Simulation summary

Task: estimate the GW (G₀W₀@r2SCAN) result for monoclinic Al₄As₅Ga₆P₃Sb₂ (C2).
Answer: calculated band gap 1.58 eV

Task: estimate the PBEsol result for the (100) facet of tetragonal GaGeIr₂La (P4/nmm) (6.3 Å slab).
Answer: density of states within about 0.2 eV of the Fermi level 0.566 states/eV per atom

Q: What does r2SCAN give for the (101) facet of cristobalite-type GeO₂ (P4₁2₁2) (8.2 Å slab)?
A: The ionization energy is 8.90 eV.

Task: estimate the r2SCAN+D4 result for neutral P on the I site (P_I) in rhombohedral Ba₂IP (R3̄m) (28-atom supercell, referenced to the pure elements).
Answer: defect formation energy 4.45 eV

Task: estimate the r2SCAN result for the (001) facet of cubic NiSSe (P2₁3) (5.7 Å slab).
Answer: calculated band gap 0.00 eV

Q: What does HSE06 give for the (100) facet of tetragonal Ge₂LaMgRh (I4̄m2) (6.2 Å slab)?
A: The density of states within about 0.2 eV of the Fermi level is 0.442 states/eV per atom.

Task: estimate the r2SCAN result for orthorhombic InNiSr (Pnma).
Answer: density 6.219 g/cm³, mean distance to the nearest neighbour 2.842 Å, lattice constant a 7.490 Å, lattice constant b 4.481 Å, lattice constant c 8.310 Å and mean distance from Ni to its 9 nearest neighbours 3.005 Å

Task: estimate the r2SCAN+SOC result for a neutral vacancy on the Sc sublattice (V_Sc) in tetragonal Sc₂SnZn₂ (P4/mbm) (30-atom host supercell).
Answer: density of states within about 0.4 eV of the Fermi level 0.533 states/eV per atom

Task: estimate the HSE06 result for the (110) surface of Sr2SbBr (I41/amd) (9.2 Å film).
Answer: electron affinity 2.47 eV

Task: estimate the optB88-vdW result for a neutral vacancy on the Zn sublattice (V_Zn) (site 2 of 8) in rhombohedral SeTeZn₂ (R3m) (48-atom supercell, referenced to the pure elements) (remark: doubtful: it includes the strain energy of another functional's geometry).
Answer: defect formation energy 2.48 eV

Q: What does r2SCAN+D3(BJ) give for monoclinic O₄Sn₃ (P2₁/c)?
A: The calculated widest gap near the Fermi level is 2.147 eV and the calculated gap between filled and empty levels is 2.147 eV.
Experimentally, O4Sn3 (P21/c) has a band gap of 2.61 eV (nanostructure, diffuse reflectance).

Q: What does r2SCAN give for the (0001) surface of MgAg3Zn3 (P63/m) (9.0 Å film)?
A: The mean distance to the nearest neighbour is 2.739 Å, the distance between the film's outermost nuclei is 7.213 Å and the shortest distance between two atoms is 2.715 Å.

Q: What does r2SCAN give for the (101̄0) facet of hexagonal Al₃PtTi₂ (P6₃/mmc) (13.4 Å slab)?
A: The density of states within about 0.2 eV of the Fermi level is 0.581 states/eV per atom, the spin polarisation near the Fermi level is -22.42 % and the largest spin moment on one atom is 0.945 μB.

Task: estimate the r2SCAN result for In incorporated on the Pd sublattice (In_Pd) (site 4 of 5) in tetragonal Pd₁₂ScZr₃ (P4/mmm) (site fraction 1/24).
Answer: substitution energy 1.73 eV

Q: What does PBEsol give for orthorhombic AlGa₂Sr (Pnma)?
A: The volume is 22.3 Å³/atom.

Task: estimate the PBEsol result for Sc8Au6InSn (C2/m).
Answer: density of states within about 0.4 eV of the Fermi level 0.876 states/eV per atom and energy of mixing from Sc4Au3In and Sc4Au3Sn in the R-3m structure -1.182 meV/atom

Task: estimate the PBEsol result for a neutral Ru interstitial in Ru3Pd2Ni3Ge8 (Pm) (32-atom cell).
Answer: density of states within about 0.4 eV of the Fermi level 0.384 states/eV per atom

Task: estimate the r2SCAN result for the (100) surface of Cs2AgAuCl6 (I4/mmm) (3.6 Å film).
Answer: ionization energy 6.51 eV

Q: What does GAM give for the (101̄0) facet of hexagonal CdMgSe₃Zn (P6₃mc) (10.8 Å slab)?
A: The electron affinity is 3.96 eV.

Q: What does PBEsol give for a neutral vacancy on the Nb sublattice (V_Nb) (site 4 of 4) in cubic InNb₁₅ (Pm3̄m) (32-atom simulation cell, In-rich chemical potentials)?
A: The defect formation energy is 2.74 eV.

Task: estimate the HSE06 result for the (110) facet of tetragonal Al₂Ir₂NiRu₃ (P4/mmm) (9.6 Å slab).
Answer: density of states within about 0.2 eV of the Fermi level 0.662 states/eV per atom

Task: estimate the r2SCAN result for the (001) facet of tetragonal AgHf (P4/nmm) (6.5 Å slab).
Answer: mean distance to the nearest neighbour 2.860 Å, distance between the film's outermost nuclei 4.605 Å and shortest distance between two atoms 2.844 Å

Q: What does BEEF-vdW give for Ni3Ge2 (Pmma)?
A: The density of states within about 0.2 eV of the Fermi level is 0.519 states/eV per atom.

Q: What does MACE-MPA-0 (machine-learned potential) give for FeIr5 (Cm) (remark: without LO-TO splitting)?
A: The top optical phonon is 206 cm-1.